Calculated properties

With r2SCAN+D3(BJ), we obtain for Zr3S4Te2 (P3m1) (-2% biaxial strain in the (0001) plane) (remark: without LO-TO splitting) an ω_max(Γ) of 344 cm⁻¹.

With MS-PBEl, we obtain for Mo2TiSi3 (Amm2) (-0.75% strain applied along the [010] axis) a mean density of states in a window of roughly ±0.2 eV centred on EF of 0.142 states/eV per atom, an energy relative to the unstrained structure of 0.866 meV atom⁻¹ and a uniaxial stress (tension positive) of -2.439 GPa.

With r2SCAN+rVV10, we obtain for Co4MnFe3 (Im-3m) an E_form of -0.26 eV atom⁻¹.

Calculations on BaCdCu2P2 (P-3m1) (on the lattice of BaMgCu2P2) with PET-OMat-S (machine-learned potential) yield a minimum optical phonon frequency ω_min at the Γ point (imaginary modes negative) of 79.26 cm⁻¹.

With HSE06, we obtain for SnWS2Se2 (Cm) a calculated E_gap of 0.00 eV.

Calculations on Sr2Y2O5 (C2/m) with HSE06 yield a calculated minimum vertical band gap of 4.908 eV.

Calculations on Mg2PbSiSb4 (I-4) (-1.6% biaxial strain in the (001) plane) with PET-MAD-S 1.6+D3(BJ) (machine-learned potential) yield an energy relative to the unstrained structure of 2.619 meV atom⁻¹ and an average in-plane normal stress (+ tensile, − compressive) of -0.812 GPa.

With MACE-MPA-0 (machine-learned potential), we obtain for ZnHfO3 (R3c) (remark: doubtful; without LO-TO splitting) an ω_max(Γ) of 723 cm⁻¹.

With r2SCAN-L, we obtain for ZrAgGa (P-6m2) (at the lattice parameters of ZrAgAl) a mean density of states in a window of roughly ±0.2 eV centred on EF of 0.664 states/eV per atom and a mean Fermi velocity ⟨vF⟩ of 3.726 10⁵ m/s.

With PBEsol+D3(BJ), we obtain for Al5As4Sb (I-4m2) (remark: doubtful) an average electron effective mass of 0.34 m_0.

With PBEsol, we obtain for Ba2RuTlO6 (Fm-3m) (remark: not the ground state) a Poisson's ratio from the Hill-averaged bulk and shear moduli of 0.308, a vL (polycrystal) of 5.207 km s⁻¹, a S-wave velocity of the polycrystalline material of 2.743 km s⁻¹ and a ΘD (elastic) of 376.3 K.

Calculations on KAg3TiSe4 (P-43m) with PBEsol+SOC yield a hole conductivity effective mass (directional harmonic mean) of 0.579 m_0, a VRH shear modulus G of 2.91 GPa, a VRH-averaged elastic modulus E of 8.49 GPa, an elastic stiffness coefficient c11 of 52.89 GPa and an elastic stiffness coefficient c12 of 27.70 GPa.

Calculations on CoPd5GeSi2 (Amm2) with PBEsol yield an intrinsic resistivity at 300 K of 34.5 μΩ cm.

With PBEsol, we obtain for Ti3Nb3Ir2 (Pmm2) a ΘD (elastic) of 373.5 K.

Calculations on Y2CrN3 (C2/m) with PBEsol yield a volumetric mass density of 5.972 g/cc, a mean NN distance of 2.170 angstrom, a lattice parameter a of 14.17 angstrom, a unit-cell parameter b of 3.327 angstrom, a c lattice constant of 3.296 angstrom and a ∠(a, c) of the conventional cell of 103.4 degrees.

With r2SCAN+D3(BJ), we obtain for CsLi2BiBr6 (R-3) (remark: without LO-TO splitting) an ω_max(Γ) of 254 cm⁻¹.

Calculations on CsCdP (P6_3/mmc) with r2SCAN yield a volume of 32.8 Å³/atom.

Calculations on KIrS2 (P-3m1) with r2SCAN yield a minimum optical phonon frequency ω_min at the Γ point (imaginary modes negative) of 102.9 cm⁻¹, a lattice thermal conductivity at room temperature, averaged over x, y and z of 18.57 W/(m K), an in-plane (⊥ c) lattice thermal conductivity at room temperature of 25.86 W/(m K), a c-axis component of the lattice thermal conductivity tensor at room temperature of 3.998 W/(m K) and a directionally averaged lattice thermal conductivity at room temperature without isotope scattering of 19.04 W/(m K).

With r2SCAN, we obtain for Cd2Ag3 (Immm) a distance from cadmium to the furthest atom in its first coordination sphere of 3.092 angstrom.

With PBEsol, we obtain for TaMoGa (I4mm) an E_form of -0.19 eV atom⁻¹.

Calculations on TaRh (Pmma) with HSE06 yield an E_form of -0.59 eV atom⁻¹.

Calculations on LuOsH6 (R-3m) with LDA yield a magnetic moment per atom of 0.00 μB/atom.

Calculations on MgHgSnPbP4 (I-4) with r2SCAN yield a calculated E_gap of 0.38 eV.

Experiment gives Mg2Ge (Fm-3m) a formation enthalpy of -103 kJ/mol, or -0.355 eV/atom (least negative of the published measurements). With HSE06, we obtain for Mg2Ge (P-62m) (remark: doubtful: it includes the strain energy of another functional's geometry) an E_form of -0.24 eV atom⁻¹.